Computed values

With LAK, we obtain for Sc3HfGa2C2 (space group P3m1) a N(E) within ~0.2 eV of E_F of 0.379 states/eV per atom.

Calculations on Li3ClI2 (space group Imm2) with DFT-LDA yield an atomic volume of 26.1 Å³/atom.

Calculations on Ta2Mn2IrRh3 (space group Fmmm) with GGA-PBEsol yield an average nearest-neighbor distance around Rh (CN = 12) of 2.703 Å.

Experiment gives ZnO (P63mc) a band gap of 3.3 eV (298 K). Calculations on B1 ZnO with r2SCAN+D4 yield a theoretical bandgap energy of 1.60 eV.

Calculations on Ti3Mn2Fe (space group P4/mmm) (ε_biax = -1.5% in the (001) plane) with GGA-PBEsol (remark: doubtful) yield a spin polarization near E_F of -23.11 %.

Calculations on Rb2AuCuSe2 (space group C2/m) with GGA-PBEsol yield a transverse wave speed c_T in a polycrystalline solid of 1.188 km s⁻¹ and a θ_D from the mean sound velocity of 122.9 K.

Calculations on PdNO2Br6 (space group Cmmm) (at 1.5 GPa) with rVV10 yield a frequency of the lowest Γ-point optical mode (negative values denote imaginary frequencies) of -367.3 1/cm.

With HSE06 hybrid DFT, we obtain for SrHfCu4Al2 (space group P-6m2) an atomic volume of 18.1 Å³/atom.

Calculations on Rh2PtGa (space group P4/mmm) (with the lattice vectors of Rh2PtSn) with GGA-PBEsol yield a frequency of the lowest Γ-point optical mode (negative values denote imaginary frequencies) of 84.37 1/cm.

Calculations on V3Cr2W7 (space group Immm) with GGA-PBEsol yield a N(E) within ~0.4 eV of E_F of 0.511 states/eV per atom, a modulus of rigidity (Hill average) of 124.2 GPa, a VRH Young's modulus of 325.7 GPa, a frequency of the highest optical mode at Γ in the computed cell of 321.4 1/cm, an energy of mixing ΔE_mix (reference states: VW3 and VCr3, both in space group Fm-3m) of 35.36 meV per atom and a Poisson's ratio (Hill) of 0.311.

Calculations on HfTaCSb (space group P63mc) (on the lattice of HfZrCSb) with BEEF-vdW yield a N(E) within ~0.2 eV of E_F of 0.488 states/eV per atom.

With r2SCAN+D3(BJ), we obtain for PGaSO6 (space group P312) a frequency of the lowest Γ-point optical mode (negative values denote imaginary frequencies) of -428.9 1/cm.

Calculations on VRuCoSi3 (space group R3m) (ε_biax = +1% in the (0001) plane) with HISS yield a theoretical bandgap energy of 0.00 eV.

Experimentally, Rh (Fm-3m) has a volume of 13.75 Å³/atom (diffraction). With r2SCAN meta-GGA, we obtain for Rh (space group P63/mmc) an atomic volume of 13.7 Å³/atom.

With r2SCAN meta-GGA, we obtain for BaCd2N2 (space group P-3m1) (remark: without LO-TO splitting) a top zone-centre optical mode of 367 1/cm.

With r2SCAN+SOC, we obtain for Mg2Hg4Se5Te (space group P3m1) an enthalpy of formation of -0.63 eV/atom.

With evGW0@r2SCAN, we obtain for Al2NP (space group Pmn21) (+3% biaxial strain in the (001) plane) a theoretical bandgap energy of 1.50 eV.

With HSE06 hybrid DFT, we obtain for YAgAs (space group P63/mmc) a N(E) within ~0.2 eV of E_F of 0.451 states/eV per atom, a modulus of rigidity (Hill average) of 30.81 GPa, a VRH Young's modulus of 82.35 GPa, a Poisson's ratio (Hill) of 0.336, a longitudinal sound speed in the polycrystalline material of 4.168 km s⁻¹ and a transverse wave speed c_T in a polycrystalline solid of 2.070 km s⁻¹.

Calculations on ZnRhF6 (space group R-3) (+2.4% biaxial (0001) strain at constant perpendicular cell length) with HISS yield a magnetization M of 0.12 μB per atom.

With GGA-PBEsol, we obtain for Cs2SnBrCl3I2 (space group Fmm2) a theoretical bandgap energy of 0.94 eV.

With GGA-PBEsol, we obtain for MgPb2Sn3Te6 (space group C2/m) an enthalpy of formation of -0.39 eV/atom.

With GGA-PBEsol, we obtain for Ag2HgSnS3Te (space group Cm) a frequency of the lowest Γ-point optical mode (negative values denote imaginary frequencies) of 22.74 1/cm.

Calculations on CoAu3 (space group P4/mmm) with HSE06 hybrid DFT (remark: not the ground state) yield an enthalpy of formation of -0.09 eV/atom.

Calculations on CaGaAlSe2S2 (space group P21) with r2SCAN+rVV10 yield a m_e* of 0.48 m_0.